Computed values

Sn3Pb3Se4Te2 [C2/m, no. 12], shear strain of +6.75% between the [010] and [001] directions by PET-OMAD-S (machine-learned potential) → E(ε) − E(0) 4.136 meV/atom, σ_shear 0.692 GPa
Sn2Ta2O7 [C2/m], +3% biaxial strain in the (001) plane by PET-OMat-S (machine-learned potential) → mean atomic volume 14.8 Å³ per atom; vs measured: unstrained Sn2Ta2O7 (Fd-3m): volume 13.08 Å³/atom (diffraction)
NiVLu2O6 [R-3, no. 148] by DFT (PBEsol) (remark: doubtful) → mean atomic volume 10.8 Å³ per atom
Bi3SbSeTe5 [R3m, no. 160], under 2 GPa pressure by HSE06+D3 → calculated bandgap 0.57 eV
L12 Pd3Ti [Pm-3m, no. 221], (111) in-plane biaxial strain of +2.4% by DFT (PBEsol) (remark: doubtful: the average over energy may be far from the value at the Fermi level itself, and can even change the other way) → DOS within ~0.2 eV of EF 0.626 states/eV per atom, mean Fermi velocity ⟨vF⟩ 1.995 10⁵ m/s
AlRh2Fe [P4/mmm, no. 123], 120° magnetic spiral by DFT (PBEsol) → DOS within ~0.4 eV of EF 0.875 states/eV per atom, maximum site-projected spin moment 3.172 μB, ΔE vs. the FM-start solution 95.87 meV per Fe atom
MgAg3 [Pmmn] by EAM (force field) (remark: without LO-TO splitting) → highest phonon wavenumber at q = 0 (without LO–TO splitting) 269 cm-1
VRb2Cl2Br4 [I4/mmm, no. 139], magnetic ordering: UUD by sX-LDA → magnetization M 0.04 Bohr magnetons per atom
Bi2CaHg2Na2 [R-3m, no. 166] by HSE06 hybrid DFT → DOS within ~0.2 eV of EF 0.290 states/eV per atom
ordered Cd0.75Hg0.25S [Amm2, no. 38] by DFT (PBEsol) → calculated bandgap 0.69 eV
Ga2AuAgSe4 [Fmm2, no. 42] by PET-MAD-S 1.6 (machine-learned potential) → energy relative to the ordered I-4 structure 27.88 meV/atom
In2AlN2As [P3m1], -1% biaxial strain in the (0001) plane by HSE06 hybrid DFT → calculated bandgap 0.00 eV
GaLa [Pm-3m, no. 221] by vdW-DF3-opt2 → DOS within ~0.2 eV of EF 0.648 states/eV per atom, mean Fermi velocity ⟨vF⟩ 3.507 10⁵ m/s
CHBr3 [P63, no. 173], under 3 GPa pressure by HSE06+BSE → binding energy of the first direct exciton 1.512 eV, spectral position of the lowest-energy bright exciton 3.819 eV, n_BSE(589 nm) 2.060
C4H12F4O2Se2Sn2 [P-1, no. 2], under 0.5 GPa pressure by rVV10 → frequency of the lowest Γ-point optical mode (negative values denote imaginary frequencies) 54.60 cm-1
C2H6N10S2 [P-1, no. 2] by DFT-LDA → hole conductivity effective mass (directional harmonic mean) 1.569 m₀
GaBAs2 [Aem2, no. 39] by r2SCAN+rVV10 → calculated lowest direct bandgap 0.858 eV
Al5Ga2P7 [R3m, no. 160], uniaxial [11-20] strain of -2% by DFT (PBEsol) → hole conductivity effective mass (directional harmonic mean) 0.325 m₀, E(ε) − E(0) 3.400 meV/atom, uniaxial stress (+ tensile, − compressive) -2.648 GPa
CoSr2B2O6 [C2/m, no. 12], (001) in-plane biaxial strain of -1.5% by DFT (PBEsol) → d_max from B to its first coordination shell 1.388 Å, εzz (z normal to the (001) plane) 1.475 %
OsKCsO4 [I-4, no. 82] by HSE06 hybrid DFT → calculated lowest direct bandgap 2.669 eV
21H-SiC [P3m1], -1.5% biaxial strain in the (0001) plane by HSE06 hybrid DFT → calculated bandgap 2.43 eV; vs measured: unstrained SiC (6H, P63mc): band gap 3.05 eV (approximate)
SnHf4S7Se3 [P3m1, no. 156], uniaxial [11-20] strain of +2.4% by HSE06+D3 → mean atomic volume 24.1 Å³ per atom
Mg2Ti5 [C2/m, no. 12], uniaxial [010] strain of +0.75% by r2SCAN meta-GGA → d_max from Mg to its first coordination shell 3.031 Å, avg. transverse strain εT -0.305 %
PtHfSr2O6 [C2/m, no. 12] by SOGGA (remark: doubtful) → hole conductivity effective mass (directional harmonic mean) 2.788 m₀